Computed values

Q: What does PET-OMat-S (machine-learned potential) give for monoclinic Lu6P2SbAs3 (Cm)?
A: The formation energy is -1.41 eV per atom.

Task: estimate the PET-OMat-S (machine-learned potential) result for rhombohedral Pb3Zn2SeTe4 (R3m).
Answer: formation energy -0.33 eV per atom

Q: What does DFT (PBEsol) give for tetragonal AgBSe2 (I-42d)?
A: The formation energy is -0.06 eV per atom.

Q: What does r2SCAN meta-GGA give for rhombohedral Au3In2 (R-3m)?
A: The formation energy is -0.16 eV per atom.

Q: What does AM05 give for tetragonal Pb2MoO5 (lead oxymolybdate) (I4mm)?
A: The formation energy is -1.58 eV per atom.
When Pb2MoO5 (C2/m) is measured, the formation enthalpy is -1274 kJ/mol (298.15 K, solution calorimetry).

Q: What does r2SCAN-L give for trigonal Ga5AlP3As3 (P3m1) (remark: doubtful: it includes the strain energy of another functional's geometry)?
A: The formation energy is -0.49 eV per atom.

Task: estimate the DFT (PBEsol) result for tetragonal FePt6Au (I4/mmm).
Answer: formation energy -0.03 eV per atom

Task: estimate the DFT (PBEsol) result for rhombohedral TaMoNiAl9 (R3).
Answer: formation energy -0.21 eV per atom